DFT results

hybrid DFT (HSE06) gives Sn2MnLa6S14 [P3, trigonal] a calculated least direct gap of 2.81 eV and a calculated band gap with spin-orbit coupling of 2.70 eV.
hybrid DFT (HSE06) predicts that GaYRb2Br6 [P2_1/c, monoclinic] has a calculated least direct gap of 4.06 eV and a calculated band gap with spin-orbit coupling of 3.96 eV.
r2SCAN+rVV10 gives TlLiNaCl3 [P2_1/m, monoclinic] a calculated least direct gap of 4.54 eV and a calculated band gap with spin-orbit coupling of 4.18 eV.
hybrid DFT (HSE06) predicts that Sr4Sn2Se9 [Pbam] has a calculated least direct gap of 1.58 eV, a calculated band gap with spin-orbit coupling of 1.54 eV and a calculated least direct gap with spin-orbit coupling of 1.54 eV.
hybrid DFT (HSE06) gives PuPdTlS3 [Cmcm, orthorhombic] a calculated least direct gap of 0.87 eV.
hybrid DFT (HSE06) gives Li2Cs2SiS4 [P-1, triclinic] a calculated least direct gap of 4.38 eV and a calculated band gap with spin-orbit coupling of 4.30 eV.
hybrid DFT (HSE06) predicts that Ag2SbBS4 [Pmn2_1, orthorhombic] has a calculated least direct gap of 2.09 eV, a calculated band gap with spin-orbit coupling of 1.88 eV and a calculated least direct gap with spin-orbit coupling of 2.04 eV.
hybrid DFT (HSE06) gives VLiSeS [P-3m1, trigonal] a calculated least direct gap of 1.56 eV.
hybrid DFT (HSE06) gives BaMnSe3 [C2/c] a calculated least direct gap of 0.22 eV.
When LaSeF (P4/nmm) is measured, the band gap is 2.3 eV (powder, diffuse reflectance). hybrid DFT (HSE06) gives LaSeF [P-6m2, hexagonal] a calculated least direct gap of 2.16 eV, a calculated band gap with spin-orbit coupling of 2.01 eV and a calculated least direct gap with spin-orbit coupling of 2.01 eV.
hybrid DFT (HSE06) predicts that Ca2SiS8O28 [P2_1/c, monoclinic] has a calculated least direct gap of 7.29 eV and a calculated band gap with spin-orbit coupling of 7.29 eV.
r2SCAN+rVV10 gives Cs2GeSe2S [C2/m, monoclinic] a calculated least direct gap of 2.47 eV.
As measured, LaGaO3 (Pnma) has a band gap of 4.4 eV. As measured, LaGaO3 (orthorhombic perovskite, Pnma) has a band gap of 4.4 eV. GW (G0W0 from r2SCAN) predicts that LaGaO3 [I4/mcm] has a calculated least direct gap of 5.54 eV, a quasiparticle weight at valence top of 0.78, a quasiparticle weight at conduction bottom of 0.84, a calculated band gap with spin-orbit coupling of 5.28 eV and a calculated least direct gap with spin-orbit coupling of 5.54 eV.
hybrid DFT (HSE06) predicts that AgOCN [P2_1/m, monoclinic] has a calculated least direct gap of 4.60 eV and a calculated band gap with spin-orbit coupling of 4.43 eV.
hybrid DFT (HSE06) gives AcRb3F7 [Cm, monoclinic] a calculated least direct gap of 0.26 eV.
hybrid DFT (HSE06) gives CrAg2CsCl8 [P-1, triclinic] a calculated least direct gap of 1.45 eV.
hybrid DFT (HSE06) gives FeGeMoO6 [P42nm] a calculated least direct gap of 2.22 eV.
r2SCAN+U gives PuLuRa2O6 [Fm-3m, cubic] a calculated least direct gap of 1.95 eV and a calculated band gap with spin-orbit coupling of 1.95 eV.
hybrid DFT (HSE06) gives NbTiYO6 [P2_1/c, monoclinic] a calculated least direct gap of 4.95 eV and a calculated band gap with spin-orbit coupling of 4.95 eV.
hybrid DFT (HSE06) predicts that Er2TbLi3Se6 [C2/m, monoclinic] (remark: 4f levels left out) has a calculated least direct gap of 2.98 eV.
hybrid DFT (HSE06) gives YIrZn4 [F-43m] a calculated least direct gap of 1.24 eV, a calculated band gap with spin-orbit coupling of 1.04 eV and a calculated least direct gap with spin-orbit coupling of 1.22 eV.
hybrid DFT (HSE06) predicts that TaNd3O7 [C222_1, orthorhombic] (remark: 4f levels left out) has a calculated least direct gap of 5.38 eV, a calculated band gap with spin-orbit coupling of 5.03 eV and a calculated least direct gap with spin-orbit coupling of 5.26 eV.
r2SCAN+rVV10 predicts that Sn2CaSe3 [Immm, orthorhombic] has a calculated least direct gap of 0.78 eV and a calculated band gap with spin-orbit coupling of 0.53 eV.
hybrid DFT (HSE06) predicts that C17H11BrN2 [P-1] has a calculated least direct gap of 2.43 eV and a calculated band gap with spin-orbit coupling of 2.34 eV.